Calculated properties

Compound, Symmetry, System, observed, Method, Remark, Result
Al3 Ge1 Pd3 Pt1, "R3, rhombohedral", "lithium dopant on a palladium site (LiPd), 1-in-12 replacement", -, r2SCAN meta-GGA, -, lattice constant a 6.944 Å; lattice constant c 8.393 Å; mean distance from the doped site to its 13 nearest neighbours 2.792 Å; change in volume per atom 0.077 %
Zr10AlSnSb4, C2, "neutral Sb interstitial, 32-atom cell, from the pure elements", -, PET-OMAD-S (machine-learned potential), -, defect formation energy 3.03 eV
ZrV2SnSe8, C2, "sheet, 2 layers", -, r2SCAN meta-GGA, -, ionization energy 5.86 eV
Ca1 Cd1 Mg2 Se1 Te3, "Immm, orthorhombic", -, -, PET-MAD-S 1.6 (machine-learned potential), doubtful: the cell and its end members may not have kept one structure, energy of mixing from CaMg2CdSe4 and CaMg2CdTe4 in the I4/mmm structure 11.62 meV/atom
Ag12 Cu2 Zn1, "Immm, orthorhombic", -, -, vdW-DF3-opt1, -, density of states within about 0.4 eV of the Fermi level 0.278 states/eV per atom
Cu2 Pt1 Ru1 Zn1, "C2, monoclinic", -, -, PET-OMAD-S (machine-learned potential), -, transverse speed of sound in a polycrystal 2.130 km/s; elastic Debye temperature 304.1 K
O4 Sr1 Te1 (010) surface, "P2/c, monoclinic", 18.1-Å-thick slab, -, r2SCAN meta-GGA, -, calculated band gap 2.59 eV
W5S7Se3, Cm, "sheet, 1 layer", "WS1.4Se0.6 (alloy, P63/mmc): optical gap 1.81 eV (1 layer, micro-photoluminescence peak)", TM, -, calculated band gap 1.78 eV
Ge2 Ni1 Sr1 (100) surface, "Cmmm, orthorhombic", 6.2-Å-thick slab, -, HSE06 hybrid DFT, -, calculated band gap 0.00 eV
C3 Hf2 Ta2, "R3m, rhombohedral", -, -, r2SCAN meta-GGA, -, energy of formation -0.83 eV/atom
Nb3VS10, Pm, -, -, r²SCAN+D3(BJ)+SOC, -, energy of formation -0.82 eV/atom
Ag1 Ca4 Mg1, "P4/mmm, tetragonal", "lithium dopant on a silver site (LiAg), 1-in-4 replacement", -, rev-vdW-DF2, doubtful: it includes the strain energy of another functional's geometry, substitution energy 0.70 eV
Cs1 Ga1 O2, "C2/m, monoclinic", -, -, SevenNet-0 (machine-learned potential), -, bulk modulus 96 GPa
Al4 Au1 Pd1 (101) surface, "P4/mmm, tetragonal", 3.4-Å-thick slab, -, r2SCAN meta-GGA, doubtful, density of states within about 0.2 eV of the Fermi level 0.374 states/eV per atom
B4 Ni1 Pd7, "Cm, monoclinic", -, -, r2SCAN meta-GGA, -, mean distance from Pd to its 3 nearest neighbours 2.118 Å; mean distance from Ni to its 3 nearest neighbours 1.995 Å
Ba3 Ga4 Si2, "C2/m, monoclinic", -, -, r2SCAN meta-GGA, -, lattice constant a 12.69 Å; lattice constant b 4.308 Å; lattice constant c 9.044 Å; density 5.018 g/cm³; mean distance to the nearest neighbour 2.833 Å; β of the conventional cell 91.25 °
Nb1 O5 V1, "Pnma, orthorhombic", -, -, HISS, -, calculated widest gap near the Fermi level 4.025 eV; calculated gap between filled and empty levels 4.025 eV
Co15 Fe1 Ti16, "Fm-3m, cubic", -, -, r2SCAN meta-GGA, -, lattice constant a 11.95 Å
Au1 Mo1 Ti2 (110) surface, "P4/mmm, tetragonal", 6.8-Å-thick slab, -, r2SCAN meta-GGA, -, surface energy 2.06 J/m2
Pt2CuAl3, P-4m2, "Ga substituting for Al (next to 4 Pt), 1 in 12", -, optPBE-vdW, doubtful: it includes the strain energy of another functional's geometry, substitution energy 0.58 eV
Cu3 O12 Ru4, "Im-3, cubic", "nitrogen dopant on an oxygen site (NO), 1-in-24 replacement", -, r²SCAN+D3(BJ)-ATM, doubtful: it includes the strain energy of another functional's geometry, substitution energy 2.21 eV
Ca1 Cu2 Si1 (11-20) surface, "R-3m, rhombohedral", 8.1-Å-thick slab, -, DFT (PBEsol), -, work function 3.97 eV
Al5Si, P-62m, "(10-10) surface, 16.9 Å film", -, DFT (PBEsol), -, density of states within about 0.2 eV of the Fermi level 0.429 states/eV per atom
As1 N2 S2 Y6, "C2/m, monoclinic", "scandium dopant on an yttrium site (ScY) (site 1 of 2), 1-in-24 replacement", -, DFT (PBEsol), -, density of states within about 0.4 eV of the Fermi level 0.373 states/eV per atom
KScO2, P63/mmc, "(11-20) surface, 8.0 Å film", -, r2SCAN meta-GGA, -, surface energy 1.13 J/m2
Hf2CoNi6, C2/m, -, -, PET-OMat-S (machine-learned potential), without LO-TO splitting, top optical phonon 390 cm-1
C3 Hf4 N3 Nb2, "P2/m, monoclinic", "neutral niobium vacancy defect (VNb) (next to 4 C and 2 N), simulation box of 24 atoms", -, PBEsol+DMFT, -, largest lasting moment of a d shell in the paramagnet 0.094 μB; largest instantaneous moment of a d shell 1.635 μB
Mo10 Ta2 Ti1 W3, "Pmmm, orthorhombic", -, -, MACE-MPA-0 (machine-learned potential), -, volume 16.1 Å³/atom
Hf2 Ni2 Sn1 (100) surface, "P42/mnm, tetragonal", 10.5-Å-thick slab, -, r²SCAN+rVV10, -, density of states within about 0.4 eV of the Fermi level 0.618 states/eV per atom
ScIrO4, P21/c, "(001) surface, 3.5 Å film", -, r²SCAN+rVV10, -, calculated band gap 0.70 eV
C15 NbCr2, "Fd-3m, cubic", "strontium dopant on a niobium site (SrNb), 1-in-8 replacement", -, TM, -, density of states within about 0.4 eV of the Fermi level 1.012 states/eV per atom
Ge1 S2 Se4 Sn2, -, "bismuth dopant on a tin site (BiSn) in a sheet, doped with 16.7% bismuth", -, r2SCAN meta-GGA, -, height between the outermost atoms 3.135 Å; mean distance from the doped site to its 6 nearest neighbours 2.787 Å; change in area per atom 1.120 %